formula, space group, system, experiment, functional, remark, result
tetragonal SnSi2Ge3, I-4m2, (001) in-plane biaxial strain of +3%, -, r2SCAN meta-GGA, doubtful, E_strained − E_unstrained 16.79 meV per atom
tetragonal AlVSe4, I-4, (001) in-plane biaxial strain of -1.2%, -, GGA-PBEsol, -, strain along the (001) plane normal 0.936 %
rhombohedral GaAl3O6, R-3, "[11-20] axis strained by +2%, remaining dimensions unchanged", "GaAl3O6 (alloy, R-3c): band gap 7.88 eV (film, XPS energy-loss onset)", GGA-PBEsol, -, "theoretical direct gap Eg,dir 4.190 eV"
trigonal Al3PAs2, P3m1, [11-20] axis strained uniaxially by -2%, -, GFN1-xTB (tight binding), -, mean atomic volume 21.3 Å³/atom
monoclinic Pb2BiPS6, C2/m, at the lattice parameters of Pb2BiSbS6, -, r2SCAN+rVV10, -, theoretical bandgap 0.00 eV
monoclinic Ti5WC3, Cm, [010]–[100] shear strain: +2.25%, -, GGA-PBEsol, -, average nearest-neighbor distance ⟨dNN⟩ 2.073 Å; shortest center-to-vertex distance in the C coordination polyhedron 2.046 Å; maximum distance from C to its first-shell neighbors 2.129 Å
tetragonal Fe5Co3Pt2, P4/mmm, -, -, MACE-MPA-0 (machine-learned potential), -, mean atomic volume 12.7 Å³/atom
rhombohedral GaSc3O6, R-3, at p = 3 GPa, -, MACE-MPA-0 (machine-learned potential), -, mean atomic volume 11.8 Å³/atom